DFT results

compound	space group	theory	remark	E_form [eV atom⁻¹]	measured
Cu10AgAu	C2/m	N12	-	0.01	-
MnAg2AuS4 (manganese silver gold sulfide)	No. 121	LDA	doubtful: it includes the strain energy of another functional's geometry	-0.18	-
AuNi2Zn	I-4m2	HSE06	-	-0.04	-
Ni6SnSb (nickel tin antimonide)	No. 187	r²SCAN	-	-0.11	-
Hf2Se4IBr3	No. 1	HSE06+D3(BJ)	-	-1.29	-
CaPdSiN	No. 129	HSE06	-	-1.01	-
TaMoSi4C6	No. 156	PBEsol	-	0.06	-
Pd3PtTe4 (palladium platinum telluride)	No. 12	PET-MAD-S 1.6 (machine-learned potential)	-	-0.33	-
AgAuCl4 (silver gold chloride)	No. 15	LDA	doubtful: it includes the strain energy of another functional's geometry	-0.49	-
intermetallic AuCu	No. 221	PET-OMat-S (machine-learned potential)	-	-0.06	AuCu (P4/mmm): formation enthalpy -0.09323 eV/atom (320 K, liquid tin solution calorimetry)
TaW3	Immm	PBEsol	-	-0.09	-
intermetallic Cu3AgIn	No. 8	r²SCAN+D4	-	0.06	-
ZnTa2Se6 (zinc tantalum selenide)	No. 136	r²SCAN	-	-0.63	-
KCu2BiCl6 (potassium copper bismuth chloride)	No. 148	PBEsol	-	-0.99	-
NaLiSc2Te4 (sodium lithium scandium telluride)	No. 82	LDA	-	-0.93	-
In2Al2Sb3As	No. 160	MS0	-	-0.23	-
ZrTi2Pt3GeSi2	No. 8	PBEsol	-	-0.98	-
intermetallic TiCu2	No. 63	HSE06	doubtful: it includes the strain energy of another functional's geometry	-0.06	-
intermetallic NbWRuCu	No. 25	HSE06	doubtful: it includes the strain energy of another functional's geometry	0.12	-
intermetallic AgAl5	No. 47	HSE06	-	0.02	-
MgLu2C2	P-3m1	PET-OMat-S (machine-learned potential)	-	-0.07	-
Ta4GaSiN2	No. 187	MS2	doubtful: it includes the strain energy of another functional's geometry	-0.59	-
SrGa2O4 (strontium gallium oxide)	No. 227	r²SCAN+D4	-	-2.27	-
ordered CdS0.8Te0.2	No. 82	LDA	doubtful: it includes the strain energy of another functional's geometry	-0.59	-
intermetallic SrCaCuGa	No. 160	HSE06	doubtful: it includes the strain energy of another functional's geometry	-0.25	-
intermetallic Hf2CuIn	No. 123	rSCAN	-	-0.15	-
BaAg2SiS4	No. 121	PBEsol	-	-0.94	-
LaHgO6I	P312	r²SCAN+D3(BJ)	-	-1.40	-
intermetallic CuAuIn4	No. 123	r²SCAN	-	-0.19	-
BiSbGeO5	No. 8	r²SCAN	-	-1.51	-
Rb3NbO4 (rubidium niobium oxide)	No. 139	optB88-vdW	-	-1.95	-
SrMg3S4 (strontium magnesium sulfide)	No. 65	BEEF-vdW	-	-1.63	-